Within r2SCAN+rVV10, C5H7NO5S (P21/c, no. 14) is found to have an electron DOS effective mass of 12 m0, a 300 K effective density of conduction-band states N_C of 1.1e+21 per cm³, an energy difference between the first and second conduction bands of 0.00 eV, a m_h* of 18 m0, a hole density-of-states effective mass of 11 m0 and a VB effective density of states at 300 K of 9.1e+20 per cm³.
Within r2SCAN+rVV10, AlCa3Na3Sb4 (P63mc, no. 186) is found to have an energy above the convex hull of 0.0 meV per atom, an E_coh of 3.14 eV atom⁻¹, a density of 3.58 g/cm³ and an energy of formation including the spin-orbit interaction of -0.874 eV atom⁻¹.
Within r2SCAN, ZnPt2Pd3 (Cmmm, no. 65) is found to have a reflectance at a wavelength of 450 nm of 65 %, a reflectance at a wavelength of 550 nm of 69 %, a reflectance at a wavelength of 633 nm of 73 % and a reflectance at a wavelength of 650 nm of 74 %.
Within r2SCAN+U, NbMnLi3O6 (C2, no. 5) is found to have a hole effective mass along b of 2.5 m0, a hole effective mass m_h* at 19° from the (001) normal of 2.8 m0 and a m* of holes at 19° from the a-axis of 6.5 m0.
BaCaAs (I4/mmm) was studied in r2SCAN+rVV10, where its opaque-surface solar absorptance α_sol equals 70 %, its daylight transmission at 10 nm thickness equals 54 %, its hyperbolic window width equals 0.09 eV and its mean imaginary part of the interband dielectric function from 800 to 2500 nm equals 4.0.
Within r2SCAN, MnMgCu2S4 (I-42m, no. 121) is found to have a number of 3d electrons per copper atom in filled states of 9.6, a barycentre of the filled part of the Cu 3d band referenced to the Fermi energy of -2.35 eV, a number of 3d electrons per manganese atom in filled states of 5.3, a barycentre of the filled part of the Mn 3d band referenced to the Fermi energy of -2.89 eV, a number of 3p electrons per sulfur atom in filled states of 5.0 and a barycentre of the filled part of the S 3p band referenced to the Fermi energy of -3.33 eV.
Y8SnBi5 (I-4) was studied in r2SCAN+rVV10, where its DOS(E_F) equals 0.43 per eV per atom.
Sc2ZrPt2 (P4/mbm) was studied in r2SCAN, where its imaginary part of the interband dielectric function at 3 eV equals 10 and its imaginary part of the interband dielectric function at 5 eV equals 8.0.
In experiments on Pb (Fm-3m), the plasma energy is 7.36 eV (from a Drude fit to permittivity). Within r2SCAN, hcp lead (P63/mmc, no. 194) is found to have a plasma frequency of 8.93 eV, a Fermi velocity v_F (rms) of 13.5 ×10⁵ m/s, a ρλ of 8.70 ×10⁻¹⁶ Ω m², a plasma frequency along the direction where it is lowest of 8.57 eV, a ħω_p (max) of 9.60 eV and a figure of merit ρλ along the optimal transport axis of 7.94 ×10⁻¹⁶ Ω m².
Y2ThRu3 (P-3m1) was studied in r2SCAN, where its number of 4d electrons per yttrium atom in filled states equals 1.9, its barycentre of the filled part of the Y 4d band referenced to the Fermi energy equals -2.09 eV, its number of 6d electrons per thorium atom in filled states equals 2.8, its barycentre of the filled part of the Th 6d band referenced to the Fermi energy equals -2.50 eV, its number of 5f electrons per thorium atom in filled states equals 0.6 and its barycentre of the filled part of the Th 5f band referenced to the Fermi energy equals -1.59 eV.
Y2Ca (I4/mmm, no. 139) was studied in r2SCAN, where its unscreened Drude plasma energy equals 2.38 eV, its unscreened plasma energy (minimum over polarisation directions) equals 1.68 eV, its energy of the lowest-lying plasmon equals 10.27 eV, its −ε_1/ε_2 at 633 nm equals 0.43, its opaque-surface solar absorptance α_sol equals 41 % and its daylight transmission at 10 nm thickness equals 34 %.
C13H12S2 (P21212) was studied in r2SCAN+rVV10, where its single-crystal elastic constant C44 equals 5.9 GPa, its single-crystal elastic constant C55 equals 8.2 GPa and its single-crystal elastic constant C66 equals 7.9 GPa.
PdI2Br (Pmmn, no. 59) was studied in HSE06, where its theoretical band-gap energy equals 0.00 eV.
Within r2SCAN+U, Mn3O2F4 (P21/c) is found to have a shortest Mn–O bond length of 1.89 Å and a shortest Mn–F bond length of 1.99 Å.
Within r2SCAN, PtSbAs (P213, no. 198) is found to have a theoretical minimum vertical band gap in the presence of SOC of 0.63 eV.
Within r2SCAN, Ir2SmBa3O9 (P63/mmc, no. 194) is found to have a ΔE_f of -2.33 eV atom⁻¹.
PdNiSrP2 (I-4m2, no. 119) was studied in r2SCAN, where its DOS(E_F) equals 0.42 per eV per atom.
Within r2SCAN, Pb2AgK (Cmcm, no. 63) is found to have a mean atoms-in-molecules (AIM) charge on K of 0.75 e, a mean atoms-in-molecules (AIM) charge on Ag of -0.39 e and a mean atoms-in-molecules (AIM) charge on Pb of -0.18 e.
YSc2Au4Si4 (Immm) was studied in r2SCAN, where its wavelength of the dip in reflectivity equals 450 nm and its reflectivity at the dip equals 47 %.
Pd3BaSb2 (C2/m, no. 12) was studied in r2SCAN, where its imaginary part of the interband dielectric function at 0.5 eV equals 58, its imaginary part of the interband dielectric function at 0.75 eV equals 36, its imaginary part of the interband dielectric function at 1 eV equals 30, its imaginary part of the interband dielectric function at 1.25 eV equals 19, its imaginary part of the interband dielectric function at 1.5 eV equals 13 and its imaginary part of the interband dielectric function at 2 eV equals 8.6.
GaLaCaGe (Amm2, no. 38) was studied in r2SCAN, where its V_zz at the Ge nucleus equals -6.69 ×10²¹ V/m², its quadrupole asymmetry parameter for germanium equals 0.05, its Ge quadrupolar coupling magnitude equals 31.7 MHz and its highest Ge NQR frequency equals 5.29 MHz.
Within r2SCAN, PtNi2Sc5 (I4/mcm, no. 140) is found to have a reflectance at a wavelength of 450 nm of 46 %, a reflectance at a wavelength of 550 nm of 49 %, a reflectance at a wavelength of 633 nm of 52 % and a reflectance at a wavelength of 650 nm of 53 %.
Within r2SCAN, Ni4SrBaSi2 (P-6m2, no. 187) is found to have an imaginary part of the interband dielectric function at 3 eV of 7.5 and an imaginary part of the interband dielectric function at 5 eV of 4.5.
CaBi2S4 (Pnma) was studied in r2SCAN+rVV10, where its mean atomic volume equals 25.1 Å³ per atom.
Within r2SCAN, Ca2Mg3In5 (Ibam) is found to have a 3d-projected local density of states at the Fermi level per eV per calcium atom of 0.26, a 5s-projected local density of states at the Fermi level per eV per indium atom of 0.042 and a 5p-projected local density of states at the Fermi level per eV per indium atom of 0.33.
Cr2MgSrO8 (P-3m1, no. 164) was studied in HSE06, where its theoretical minimum direct energy gap equals 4.02 eV and its theoretical E_g (with SOC) equals 3.93 eV.
Within r2SCAN, InAgAu2 (Pmmn, no. 59) is found to have a shortest Au–Ag bond length of 2.91 Å and a shortest Au–In bond length of 2.91 Å.
Cu3LaCs2F12 (R-3m, no. 166) was studied in r2SCAN, where its mean atomic volume equals 15.7 Å³ per atom.
The 121Sb Mössbauer resonance in Au2SbTe (R-3m, no. 166) was studied in r2SCAN, where its δ_IS (Sb, rel. to InSb) equals -1.92 mm/s, its quadrupolar coupling constant at the Sb nucleus equals 1.34 mm/s, its V_zz at the Sb nucleus equals -3.05 ×10²¹ V/m² and its quadrupole asymmetry parameter for antimony equals 0.00.
Within r2SCAN, Ti4GeSi7 (P-1) is found to have an average QTAIM atomic volume of Ti of 9.9 Å³, an average QTAIM atomic volume of Ge of 18.0 Å³ and an average QTAIM atomic volume of Si of 16.5 Å³.
Within r2SCAN+rVV10 shifted to the HSE06 gap, BiSr2SbS5 (Cmc21, no. 36) is found to have a refractive index extrapolated to infinite wavelength of 3.05, a high-frequency dielectric constant of 9.30, a real part of the complex refractive index at 589 nm of 3.83, a birefringence Δn at long wavelengths of 0.180, a birefringence Δn at 589 nm of 0.327 and a direct absorption edge (α = 1 μm⁻¹) of 1.52 eV.
Within r2SCAN, orthorhombic yttrium indium oxide is found to have a bulk elastic modulus of 165 GPa.